Computed values

SnSi3CGe3 in Cm (+1.5% biaxial strain in the (100) plane, other dimensions held) was studied in GFN1-xTB (tight binding), where its E<sub>strained</sub> − E<sub>unstrained</sub> equals 5.886 meV atom⁻¹ and its mean biaxial stress (tension positive) equals 2.966 GPa.
Al3P2As in P3m1 was studied in PBEsol, where its ρ equals 2.836 g/cm³, its average nearest-neighbor distance equals 2.382 Å, its unit-cell edge length a equals 3.917 Å, its c-axis length equals 9.597 Å and its average distance from the Al site to its 4 nearest neighbors equals 2.399 Å.
Within LDA, C54 TiSi<sub>2</sub> in Fddd (-2% (001) biaxial strain) is found to have an average volume per atom of 13.1 Å³ per atom. Experiment gives unstrained TiSi2 (Fddd) a volume of 14.14 Å³/atom (diffraction).
Within PBE, MnFe<sub>2</sub>CoNi<sub>8</sub> in Pmm2 (+2.4% strain along [010], no Poisson relaxation) is found to have an average nearest-neighbor distance of 2.490 Å, a minimum first-shell distance around Co of 2.447 Å and a longest Co bond length in the first coordination shell of 2.587 Å.
Within r2SCAN, Si<sub>3</sub>C<sub>5</sub> in P-43m (-2.25% (001) biaxial strain) is found to have an average volume per atom of 8.9 Å³ per atom.
Within PBEsol, Si<sub>2</sub>GeO<sub>6</sub> in C222 (-0.8% (001) biaxial strain) is found to have an E<sub>strained</sub> − E<sub>unstrained</sub> of 0.744 meV atom⁻¹ and a mean biaxial stress (tension positive) of -0.926 GPa.
Within PBEsol, BaSrZrTiO<sub>6</sub> in P4<sub>2</sub>/m is found to have an average volume per atom of 13.2 Å³ per atom.
Within LDA+SOC, Ge3Si8C in Cm (-1.5% uniaxial strain along [100]) is found to have a DOS near E<sub>F</sub> (about ±0.4 eV) of 0.086 states/eV per atom.